In experiments on bulk InSe (P63/mmc), the band gap is 1.28 eV. According to rev-vdW-DF2, a two-dimensional crystal of beta-indium monoselenide (layer count 2) has a theoretical minimum direct band gap of 1.062 eV.

At the r2SCAN+D3(BJ) level, a two-dimensional crystal of WMo₃S₈ [Cm] (1L) shows a theoretical minimum direct band gap of 1.829 eV.

At the PBEsol level, the InGaBi₂(11-20) surface [P3m1] (film 4.6 angstroms in thickness) shows a theoretical minimum direct band gap of 1.084 eV.

Experimentally, bulk HfSe2 (1T, P-3m1) has a smallest direct gap of 2.02 eV (reflectivity). At the LDA level, a two-dimensional crystal of CdI2-type hafnium diselenide (1L) shows a theoretical minimum direct band gap of 1.415 eV.

As measured, bulk MgCl2 (R-3m) has a band gap of 9.2 eV. According to HSE06@PBE, a sheet of beta-MgCl2 [P-3m1] (1 layer) has a theoretical minimum direct band gap of 7.449 eV.

As measured, bulk NaNO2 (Imm2) has an optical gap of 3.22 eV (77 K, optical absorption onset). According to PBEsol, the sodium nitrite(110) surface [Imm2] (film 15.2 angstroms in thickness) has a theoretical minimum direct band gap of 2.393 eV.

As measured, Ba2BiTaO6 (R-3) has a band gap of 3.2 eV (film, 40 nm, optical absorption). According to HSE06@PBE, Ba₂BiTaO₆ [C2/m] has a theoretical minimum direct band gap of 3.754 eV.

At the HSE06 level, Al₂PAs [P-4m2] shows a theoretical minimum direct band gap of 2.212 eV.

According to HSE06@PBE, the Al₃P₂As(100) surface [I-4m2] (film 3.9 angstroms in thickness) has a theoretical minimum direct band gap of 3.008 eV.

In the lab, bulk Ga2O3 (α (corundum), R-3c) shows a smallest direct gap of 5.3 eV. According to PBE+D3, the corundum-type gallium oxide(0001) surface (film 6.7 angstroms in thickness) has a theoretical minimum direct band gap of 3.203 eV.

At the PBE+D3(BJ) level, a two-dimensional crystal of In₂SeS [R3m] (layer count 4) shows a theoretical minimum direct band gap of 0.773 eV.

According to PBEsol, the hafnium titanate(010) surface [P2₁/m] (film 5.8 angstroms in thickness) has a theoretical minimum direct band gap of 4.178 eV.

In experiments on bulk InP (zinc blende, F-43m), the band gap is 1.34 eV (300 K). At the HSEsol level, the indium phosphide(110) surface (film 8.3 angstroms in thickness) shows a theoretical minimum direct band gap of 1.994 eV.

At the PBE+D3(BJ) level, a two-dimensional crystal of BiSb₃Se₃Te₃ [Pm] (layer count 2) shows a theoretical minimum direct band gap of 0.421 eV.

At the PBEsol+D3 level, the GeSiO₄(001) surface [P2₁/c] (film 9.4 angstroms in thickness) shows a theoretical minimum direct band gap of 2.470 eV.

At the WC level, β-yttrium disilicate shows a theoretical minimum direct band gap of 4.852 eV.

According to PBEsol, the (11-20) surface of PdHfO3 [R-3] (5.5 Å film) (remark: doubtful: the cells may differ in a second way, such as a distortion that only some of them made, so their differences needn't come from the stated change) has a theoretical minimum direct band gap of 0.861 eV.

When BN (hexagonal (h-BN), P63/mmc) is measured, the smallest direct gap is 6.45 eV (film, doped, 300 K, photocurrent excitation spectroscopy). According to vdW-DF-cx, a two-dimensional crystal of boron nitride [P-6m2] (1L) has a theoretical minimum direct band gap of 4.673 eV.

At the r2SCAN+D3(BJ) level, the antifluorite lithium telluride(110) surface (film 11.5 angstroms in thickness) shows a theoretical minimum direct band gap of 3.206 eV.

At the LDA level, a two-dimensional crystal of ScGe₂SbS₅ [P3m1] (1L) shows a theoretical minimum direct band gap of 0.847 eV.

Experimentally, InN (F-43m) has a band gap of 0.61 eV (zincblende, direct). According to HSE06, cubic indium nitride has a theoretical minimum direct band gap of 0.483 eV.

At the HSE06@PBE level, Zn3O2S [Imm2] shows a theoretical minimum direct band gap of 1.631 eV.

Experimentally, bulk In3PAs2 (alloy, F-43m) has a band gap of 0.7 eV (0 K, transmission edge and photoluminescence). According to revTPSS, the In₃PAs₂(100) surface [I-4m2] (film 8.5 angstroms in thickness) has a theoretical minimum direct band gap of 1.060 eV.

Measurements on Ga3AlN4 (alloy, P63mc) find a band gap of 3.95 eV (film, 106 nm, 300 K, spectroscopic ellipsometry). According to LDA, the Ga₃AlN₄(11-20) surface [P3m1] (film 7.9 angstroms in thickness) has a theoretical minimum direct band gap of 1.904 eV.

At the HSE06@PBE level, the β-sodium disulfide(11-20) surface (film 6.8 angstroms in thickness) shows a theoretical minimum direct band gap of 2.354 eV.

At the PBE level, the SnGeO₄(100) surface [P-42₁m] (film 9.2 angstroms in thickness) shows a theoretical minimum direct band gap of 1.560 eV.

According to HSE06@PBE, the Ge₂BiSbTe₅(010) surface [Cm] (film 12.1 angstroms in thickness) has a theoretical minimum direct band gap of 1.032 eV.

Experiment gives ZnS (P63mc) a band gap of 3.85 eV (4H). According to HSE06@PBE, 4H-zinc sulfide has a theoretical minimum direct band gap of 3.184 eV.

According to r²SCAN, the Ba₂PCl(11-20) surface [R-3m] (film 11.4 angstroms in thickness) has a theoretical minimum direct band gap of 1.047 eV.

At the HSE06 level, Zn5S4Te [I-4m2] shows a theoretical minimum direct band gap of 2.257 eV.

At the PBE level, LuAP [R3c] shows a theoretical minimum direct band gap of 5.181 eV.

As measured, bulk GeO2 (hexagonal, quartz type, P3121) has a band gap of 6.6 eV. At the HSEsol level, the (0001) surface of alpha-quartz GeO2 [P3121] (9.6 Å film) shows a theoretical minimum direct band gap of 5.109 eV.